DFT results

PBE+U run on RbFe4SbO7 (P63mc) finished: atomic volume = 14 Å³/atom
DFT-r2SCAN run on ordered Hf₀.₂₅Ti₀.₇₅ (P4/mmm) finished: atomic volume = 19 Å³/atom
PET-OMat-S+D3(BJ) (machine-learned potential) run on TaNb₂VO₁₀ (Pm) finished: atomic volume = 14 Å³/atom
PET-OMat-S (machine-learned potential) run on Co₃InSnS₂ (R3̄m) finished: atomic volume = 16 Å³/atom
GFN1-xTB (tight binding) run on nevskite (BiSe) (P-3m1), +0.8% biaxial strain in the (0001) plane finished: atomic volume = 27 Å³/atom; vs measured: unstrained BiSe (Fm-3m): volume = 26.87 Å³/atom (diffraction)
PET-OMat-S+D3(BJ) (machine-learned potential) run on ordered Hf₀.₆Zr₀.₄S₂ (C2/m), uniaxial [010] strain of +2% finished: atomic volume = 22 Å³/atom
MACE-MPA-0+D3(BJ) (machine-learned potential) run on Sr₃O₂Se (P3̄m1) finished: atomic volume = 21 Å³/atom
rSCAN run on Ga₄P₃N (Cm) finished: atomic volume = 18 Å³/atom
DFT-PBEsol run on CuAl₅ (Pmmn), pressurized to 3 GPa finished: atomic volume = 15 Å³/atom
DFT-PBEsol run on YInN₂ (P4/mmm) finished: atomic volume = 14 Å³/atom
rev-vdW-DF2 run on ordered Sn₀.₇₅Ge₀.₂₅O (P2₁), -2% biaxial strain parallel to (010) finished: atomic volume = 18 Å³/atom
DFT-PBEsol run on Ba₂PdHgO₄ (P4/mmm) finished: atomic volume = 19 Å³/atom
DFT-PBE run on Ba₄AlSn₃ (Pmm2), +1.2% biaxial strain parallel to (001) finished: atomic volume = 40 Å³/atom
MACE-MPA-0 (machine-learned potential) run on PtPdCo₂Si₄ (Pm) finished: atomic volume = 13 Å³/atom
r2SCAN+rVV10 run on 2H graphite (C), +1% biaxial strain parallel to (0001) finished: atomic volume = 9 Å³/atom; vs measured: unstrained C (P63/mmc): volume = 8.82 Å³/atom (diffraction)
DFT-PBE run on HfZr2TiO8 (Pm), -1.5% biaxial strain in the (001) plane finished: atomic volume = 20 Å³/atom
PET-OMat-S (machine-learned potential) run on CoNi₃Si₂ (P2₁/m), +3.6% biaxial strain parallel to (001) finished: atomic volume = 11 Å³/atom
DFT-r2SCAN run on rock-salt AlP (Fm-3m) finished: atomic volume = 16 Å³/atom
MACE-MPA-0+D3(BJ) (machine-learned potential) run on ScAl5N6 (R32) finished: atomic volume = 10 Å³/atom
EAM (force field) run on B2 MgAg (Pm-3m), at 12 GPa finished: atomic volume = 17 Å³/atom; vs measured: MgAg (Pm-3m) at ambient pressure: volume = 17.64 Å³/atom (diffraction)
DFT-PBE run on In (C2/m) finished: atomic volume = 28 Å³/atom; vs measured: In (I4/mmm): volume = 26.02 Å³/atom (diffraction)
PET-OMAD-S (machine-learned potential) run on PbHgTe₂ (R3̄m) finished: atomic volume = 30 Å³/atom
DFT-PBE run on SrAu₂As₂ (P4/nmm) finished: atomic volume = 23 Å³/atom
DFT-PBEsol run on ordered Hf₀.₅Ti₀.₅NbO₄ (Pm), uniaxial [100] strain of -1.2% finished: atomic volume = 12 Å³/atom
DFT-PBEsol run on TiTaSi4 (Amm2) finished: atomic volume = 14 Å³/atom
MACE-MPA-0 (machine-learned potential) run on SbGaP₂ (P3m1) finished: atomic volume = 26 Å³/atom
rigid-ion Morse (force field) run on ordered Li₂Si₀.₅Ge₀.₅O₃ (Cm), uniaxial [001] strain of -1.2% finished: atomic volume = 10 Å³/atom
MACE-MPA-0 (machine-learned potential) run on Ga2AlNP2 (P3m1) finished: atomic volume = 18 Å³/atom
PBE+rVV10L run on rocksalt InAs (Fm3̄m) finished: atomic volume = 23 Å³/atom; vs measured: InAs (F-43m): volume = 27.79 Å³/atom (diffraction)
DFT (LDA) run on Ti₃NiSi₄ (Pm), uniaxial [001] strain of -1.5% finished: atomic volume = 13 Å³/atom
MACE-MPA-0 (machine-learned potential) run on Pd₃Fe (P4/mmm) (remark: not the ground state) finished: atomic volume = 15 Å³/atom
DFT-PBE run on Pd8In3Sn (P-6m2) finished: atomic volume = 17 Å³/atom